Computed values

1. Rb2Mg2PSb (space group P4mm): AM05 calculated E_g 1.04 eV
2. GaAlNSb (space group P3m1, No. 156): r2SCAN (remark: without LO-TO splitting) top zone-centre optical mode 745 cm⁻¹
3. Au₃Zn (space group P4/mmm, No. 123): LDA lowest zone-center optical phonon frequency (negative if imaginary) 64.74 cm⁻¹
4. In₄Al₂PSb₅ (space group P3m1, No. 156): PBEsol bulk elastic modulus 48 GPa
5. Ti3CoPt2Ge3 (space group R32): r2SCAN+rVV10 atomic volume 14.5 Å3/atom
6. AgCuAl₂O₄ (space group P-6m2, No. 187), -3.6% (0001) biaxial strain, out-of-plane dimension fixed: M06-SX calculated E_g 3.02 eV
7. NiAs-type scandium monotelluride, biaxial ε_∥ = -1%, (11-20) plane: PBEsol (remark: without LO-TO splitting) top zone-centre optical mode 233 cm⁻¹
8. beta1-Cu₃Al (space group Fm-3m, No. 225): mBEEF near-Fermi-level density of states (DOS, window half-width ≈ 0.2 eV) 0.254 states/eV per atom, ⟨v_F⟩ 12.31 10⁵ m/s
9. SnPS₃ (space group R-3, No. 148): rVV10 atomic volume 24.6 Å3/atom; vs experimental value: SnPS3 (P21/c): volume = 22.66 Å³/atom (diffraction)
10. Ge₂Sc₂S₂Te₃ (space group R3m, No. 160): rVV10 single-crystal elastic constant C33 55.94 GPa, single-crystal elastic constant C44 23.81 GPa, Poisson's ratio from the Hill-averaged bulk and shear moduli 0.335
11. cadmium metavanadate (space group Amm2, No. 38), using the ZnV₂O₆ cell parameters: B3LYP calculated E_g 3.67 eV
12. Li₂AuIn (space group F-43m, No. 216): PBEsol electron-phonon coupling strength λ 0.444, electron mean free path at 300 K 11.21 nm